Computed values

DFT-r2SCAN gives orthorhombic Be2Nb3Si2 (#71) a density of 6.16 g/cc, an E_compound − E_competing phases of -25 meV/atom, an atomization energy per atom of 5.78 eV/atom and a DOS(EF) of 0.32 per eV per atom. DFT-PBEsol predicts that tetragonal Zn2NiMgGe (#129) has a volume per atom of 15.2 A^3/atom. r²SCAN+rVV10 gives a (110)-oriented cubic In6CdAs4Se4 surface (#216) a surface energy σ of 0.72 J m-2. DFT-r2SCAN gives tetragonal PdZr2Hf (#129) a total magnetic moment per atom of 0.00 μ_B/atom. r²SCAN+rVV10 gives a (112)-oriented tetragonal Sr4Sb2Se surface (#122) (remark: may be polar) a surface energy σ of 0.69 J m-2. HSE06+D3 gives rhombohedral BiGeSe3 (#148) a calculated minimum direct band gap of 0.71 eV, a density of 6.56 g/cc and an E_compound − E_competing phases of -11 meV/atom. phonons alone in r²SCAN, at 300 K predicts that orthorhombic Sc3Ca4N5 (#71) has a r2SCAN electron mean free path at room temperature, including any spin-orbit correction of 22.4 nm and a phonon-limited electrical resistivity at room temperature (r2SCAN, including any spin-orbit correction) of 21.19 μΩ·cm. r²SCAN+U predicts that orthorhombic Pt2PdCuO7 (#65) has a volume per atom of 12.2 A^3/atom. DFT-HSE06 gives cubic Be2IrTa (#216) a calculated bandgap energy of 1.32 eV. r²SCAN+rVV10 gives scheelite-type sodium metaperiodate a shear modulus μ of 22 GPa and an E-modulus of 55 GPa. DFT-r2SCAN predicts that Nb2Mo2C3 (C2/m) has a DOS(EF) of 0.471 per eV per atom. r²SCAN+rVV10 gives monoclinic ordered Sb2Te0.5Se2.5 (#11) a calculated bandgap energy of 0.71 eV. DFT-HSE06 predicts that hexagonal yttrium(III) nitride (YN) (#194) has a volume per atom of 14.8 A^3/atom. In the lab, YN (Fm-3m) shows a volume of 14.50 Å³/atom (diffraction). r²SCAN with independent particles and HSE06's gap, at 589 nm predicts that monoclinic mercury(I) molybdate (Hg2MoO4) (#7) has a refractive-index anisotropy Δn at 589 nm (when below the direct energy gap) of 0.543 and a refractive index at 589 nm (for photon energies below the direct gap) of 2.52. Meep, on r²SCAN gives tetragonal Ir2B (#136) an extinction ratio of the wire grid at 365 nm of 27.2 dB and an optical transmission through the wire-grid polarizer (WGP) at 365 nm of 66 %. DFT-r2SCAN gives monoclinic NbLi2Na2O4 (#13) a B0 of 62 GPa. DFT-HSE06 gives BaLaAlO4 (P212121) (temperature: 600) a lattice thermal conductivity along the c axis at 600 K (BTE, HSE06) of 1.32 W/(m K). r²SCAN+rVV10 predicts that a (124)-oriented orthorhombic PtRh3Y3LaSbTe3 surface (#38) (remark: may be polar) has a surface energy σ of 1.17 J m-2. DFT-r2SCAN predicts that hexagonal Ru2B3 (#194) has a heat of formation of -0.36 eV/atom. r²SCAN+U predicts that rhombohedral VTiO3 (#148) (gap: own, wavelength: 589, thickness: 500) has a calculated absorption onset relative to the band gap of 0.20 eV, a real part of the complex refractive index at 589 nm of 1.84 and a double refraction for 589 nm light of 1.291. DFT-PBEsol predicts that tetragonal Bi4PbPd2 (#139) has an Allen–Dynes logarithmic average frequency of 5.7 meV, a clean-limit London penetration depth of 46 nm, a ξ_clean of 171 nm, a superconducting gap variation over the Fermi surface of 37 % and a product λ⟨ω²⟩ of EPC constant and mean square phonon frequency of 46 meV². DFT-r2SCAN predicts that Bi3TeO7 (C2221) has a density of 8.54 g/cc, an E_compound − E_competing phases of 136 meV/atom, an atomization energy per atom of 3.78 eV/atom and a DOS(EF) of 0.14 per eV per atom. r²SCANh gives orthorhombic Al2Ga4P4S3 (#36) an ε(0) of 9.0. a photodiode's simulation (drift-diffusion, with HSE06's gap and AMSET on r²SCAN's bands) gives monoclinic SnGaLaSrO6 (#4) (wavelength: 248, thickness: 2000, diameter: 50, bias: 3, gap: HSE06, bands: semilocal) a photodiode 3 dB bandwidth of 4.75 GHz, a quantum efficiency η at λ = 248 nm of 100 %, a bandwidth × quantum efficiency of 4.75 GHz and a saturation photocurrent density of 672.8 A/cm².